Computed values

Ta5As4Se (P-6m2) | DFT (PBEsol) | density 12.51 g/cm³ | energy above competing phases 44 meV/atom | states at Fermi level 0.32 per eV per atom
BaPtF4 (I4/mcm), element: F | an NMR calculation (GIPAW in r²SCAN-L) | span of ¹⁹F's shielding 473 ppm
chalcopyrite-type zinc germanium phosphide | DFT (r2SCAN) | volume 20 Å³/atom [observed: volume = 20.05 Å³/atom (diffraction)]
Sn3Si4As3P4 (P-6) | rev-vdW-DF2 | magnetic moment 0.0 μB/atom
CdNb6S8 (P-3) | DFT (r2SCAN) | density 5.63 g/cm³ | energy above competing phases 22 meV/atom | cohesive energy 5.39 eV/atom | states at Fermi level 0.29 per eV per atom
Heusler ScPd2Al (Fm-3m), spin-orbit: if heavy | DFT (r2SCAN) | logarithmic mean energy of the phonons that couple in r2SCAN, with any correction for spin-orbit coupling 9.8 meV | London penetration depth without defects in r2SCAN, with any correction for spin-orbit coupling 41 nm | coherence length without defects in r2SCAN, with any correction for spin-orbit coupling 784 nm | spread of the superconducting gap over the Fermi surface in r2SCAN, with any correction for spin-orbit coupling 102 % | product of λ and the phonons' mean square energy 104 meV²
Cs2Te3 (Cmc21), temperature: 300 | Boltzmann equation in r²SCAN+rVV10 | mean width of the phonons, as a share of their frequency, at 300 K by the Boltzmann equation in r2SCAN 3.86 %
ZrTa3S8(100) surface (Pmma) | r²SCAN+rVV10 | surface energy 0.2 J/m2